First-principles data

When Sr2PdH4 in I4/mmm is calculated with RPA@r²SCAN, the ΔE$_{f}$ is -0.60 eV per atom. We ran DFT (r2SCAN) on Co$_{7}$Ru in P-6m2 and found that its ΔE$_{f}$ is 0.08 eV per atom. When BeHgSe$_{2}$Te$_{2}$Zn$_{2}$ in P1 is calculated with MACE-MPA-0 (machine-learned potential), the ΔE$_{f}$ is -0.46 eV per atom. When Fr2AgBr6 in Fm-3m is calculated with PET-MAD-S 1.6 (machine-learned potential), the ΔE$_{f}$ is -1.15 eV per atom. We ran hybrid DFT (HSE06) on Sn4C2AsSe in P-6m2 and found that its ΔE$_{f}$ is 0.70 eV per atom. We ran PET-OMat-S (machine-learned potential) on CoGeW in Pnma and found that its ΔE$_{f}$ is -0.02 eV per atom. We ran hybrid DFT (HSE06) on the barium strontium cadmium telluride Ba2SrCdTe4 in Imma (ordering with Imma symmetry, 46% of pairs unlike) and found that its ΔE$_{f}$ is -1.54 eV per atom. When BaFeLaO$_{6}$Sn in Pc is calculated with DFT (r2SCAN) (remark: not the ground state), the ΔE$_{f}$ is -2.57 eV per atom. When Ge4SeTe3 in Pm is calculated with PET-MAD-S 1.6 (machine-learned potential), the ΔE$_{f}$ is -0.06 eV per atom. We ran hybrid DFT (HSE06) on CoF$_{6}$Fe in R-3 (remark: doubtful: it includes the strain energy of another functional's geometry) and found that its ΔE$_{f}$ is -2.48 eV per atom. We ran PET-OMat-S (machine-learned potential) on C$_{8}$MoNbSi$_{2}$Ti$_{4}$ in Pm and found that its ΔE$_{f}$ is -0.02 eV per atom. When Au$_{3}$C$_{6}$KN$_{6}$Rh in P312 is calculated with DFT (PBEsol), the ΔE$_{f}$ is 0.27 eV per atom. We ran MACE-MPA-0 (machine-learned potential) on MnFe3Co2Ni2 in Amm2 and found that its ΔE$_{f}$ is 0.00 eV per atom. When Co$_{3}$Ti in Fm-3m is calculated with DFT (r2SCAN), the ΔE$_{f}$ is -0.18 eV per atom. We ran PET-MAD-S 1.6 (machine-learned potential) on Ge$_{2}$NaS$_{4}$Y in P2/m and found that its ΔE$_{f}$ is -1.12 eV per atom. When HfNiTi in Pnma is calculated with SevenNet-l3i5 (machine-learned potential), the ΔE$_{f}$ is -0.37 eV per atom. When Cu2GeSe3 (Cc) is measured, the formation enthalpy is -170 kJ/mol (at 298 K, by electromotive force measurements). We ran revTPSS on Cu$_{2}$GeSe$_{3}$ in Cmc2$_{1}$ (remark: doubtful: it includes the strain energy of another functional's geometry) and found that its ΔE$_{f}$ is -0.13 eV per atom. When Li2MgBr4 in Cmmm is calculated with DFT (PBEsol), the ΔE$_{f}$ is -1.67 eV per atom. We ran DFT (LDA) on Fe$_{2}$RuV in P4/mmm (remark: doubtful) and found that its ΔE$_{f}$ is -0.11 eV per atom. We ran DFT (PBEsol) on Ta2MnAu9 in P4/mmm and found that its ΔE$_{f}$ is 0.17 eV per atom. We ran DFT (r2SCAN) on GaMn$_{4}$Nb$_{4}$Ni$_{4}$Si$_{3}$ in P-43m (remark: doubtful) and found that its ΔE$_{f}$ is -0.23 eV per atom. Experiment gives AlCV2 (P63/mmc) a formation enthalpy of -188.3 kJ/mol (298 K, from measured equilibrium temperature). When AlCV$_{2}$ in R3m is calculated with SCAN (remark: doubtful: it includes the strain energy of another functional's geometry), the ΔE$_{f}$ is -0.57 eV per atom. We ran MACE-MPA-0 (machine-learned potential) on MgY5Mn3Ni3 in Imm2 and found that its ΔE$_{f}$ is 0.00 eV per atom. When Ag$_{3}$CuF$_{8}$ in R-3m is calculated with vdW-DF2, the ΔE$_{f}$ is -1.66 eV per atom. When AgAs$_{2}$In$_{3}$Te$_{2}$ in P-4m2 is calculated with PET-OMat-S (machine-learned potential), the ΔE$_{f}$ is -0.26 eV per atom. When CrNi$_{2}$ in Pnma is calculated with MACE-MPA-0 (machine-learned potential), the ΔE$_{f}$ is 0.04 eV per atom. When Ru2B3 in P63/mmc is calculated with hybrid DFT (HSE06), the ΔE$_{f}$ is -0.45 eV per atom. When BiCs$_{4}$O$_{5}$Sb in Cm is calculated with AM05 (remark: doubtful: it includes the strain energy of another functional's geometry), the ΔE$_{f}$ is -1.38 eV per atom. We ran DFT (LDA) on Br$_{6}$In$_{2}$KSc in R3 (remark: doubtful: it includes the strain energy of another functional's geometry) and found that its ΔE$_{f}$ is -1.74 eV per atom. When AuEuGeZn$_{2}$ in I4mm is calculated with DFT (r2SCAN), the ΔE$_{f}$ is -0.57 eV per atom. We ran DFT (LDA) on Al$_{3}$GaGe$_{4}$Se$_{4}$ in R-3m and found that its ΔE$_{f}$ is -0.44 eV per atom. We ran DFT (r2SCAN) on Ag$_{4}$CdSc$_{5}$ in P4/mmm and found that its ΔE$_{f}$ is -0.29 eV per atom.